Computed values

At the PBEsol level, rocksalt scandium nitride [Fm-3m, cubic] shows a V/N of 11.2 Å³/atom. Experiment gives ScN (Fm-3m) a volume of 10.94 Å³/atom (diffraction).